rock-salt CsH (space group Fm-3m) by vdW-DF3-opt2 → G_iso 7.43 GPa, tensile modulus (isotropic) 18.0 GPa, Poisson's ratio (polycrystalline average) 0.213, stiffness matrix element C11 28.4 GPa, stiffness matrix element C12 1.5 GPa, stiffness matrix element C13 1.5 GPa
defect stannite HgIn2Te4 by rev-vdW-DF2 → G_iso 13.6 GPa, tensile modulus (isotropic) 35.1 GPa, Poisson's ratio (polycrystalline average) 0.287, stiffness matrix element C11 39.4 GPa, stiffness matrix element C12 25.8 GPa, stiffness matrix element C13 20.3 GPa; vs measured: C11 = 43.1 GPa (defect stannite, single crystal, 77 K, ultrasonic), C12 = 25.4 GPa (defect stannite, single crystal, ultrasonic pulse superposition), C13 = 21.8 GPa (defect stannite, single crystal, 77 K, ultrasonic)
bcc elemental chromium by DFT (PBEsol) → G_iso 135 GPa, tensile modulus (isotropic) 350 GPa, Poisson's ratio (polycrystalline average) 0.295, stiffness matrix element C11 540 GPa, stiffness matrix element C12 156 GPa, stiffness matrix element C13 156 GPa; vs measured: shear modulus = 115 GPa (handbook value), Young's modulus = 279 GPa (bcc), Poisson's ratio = 0.21 (polycrystal, 295 K), C11 = 348 GPa (bcc), C12 = 66 GPa (single crystal)
holmium vanadate (space group I4_1/amd, no. 141) by r2SCAN+rVV10 → G_iso 56.5 GPa, tensile modulus (isotropic) 151 GPa, Poisson's ratio (polycrystalline average) 0.336, stiffness matrix element C11 282 GPa, stiffness matrix element C12 56.0 GPa, stiffness matrix element C13 94.3 GPa; vs measured: C11 = 246.4 GPa
chalcopyrite cadmium tin diarsenide (space group I-42d, no. 122) by optB86b-vdW → G_iso 22.6 GPa, tensile modulus (isotropic) 59.0 GPa, Poisson's ratio (polycrystalline average) 0.308, stiffness matrix element C11 70.7 GPa, stiffness matrix element C12 41.7 GPa, stiffness matrix element C13 41.8 GPa; vs measured: Young's modulus = 75.3 GPa
Mn2SiO4 (space group Pnma) by PBE0 → G_iso 51.7 GPa, tensile modulus (isotropic) 137 GPa, Poisson's ratio (polycrystalline average) 0.320, stiffness matrix element C11 164 GPa, stiffness matrix element C12 90.3 GPa, stiffness matrix element C13 83.2 GPa; vs measured: shear modulus = 53.1 GPa (single crystal, 295 K, Brillouin spectroscopy), Poisson's ratio = 0.314 (olivine, single crystal, 298 K, Hill average of single-crystal constants, resonance)
europous oxide (space group Fm-3m, no. 225) by HSEsol → G_iso 65.4 GPa, tensile modulus (isotropic) 161 GPa, Poisson's ratio (polycrystalline average) 0.235, stiffness matrix element C11 208 GPa, stiffness matrix element C12 48.1 GPa, stiffness matrix element C13 48.1 GPa; vs measured: C11 = 192 GPa (single crystal, 78 K, ultrasonic velocities), C12 = 42.5 GPa (78 K)
monoclinic Cu6Sn5 by vdW-DF3-opt2 → G_iso 36.3 GPa, tensile modulus (isotropic) 95.4 GPa, Poisson's ratio (polycrystalline average) 0.313, stiffness matrix element C11 142 GPa, stiffness matrix element C12 60.2 GPa, stiffness matrix element C13 56.6 GPa; vs measured: shear modulus = 32.68 GPa (293 K, from Young's modulus and Poisson's ratio measured in compression), Young's modulus = 112.3 GPa (η, monoclinic), Poisson's ratio = 0.31 (ultrasonic pulse-echo)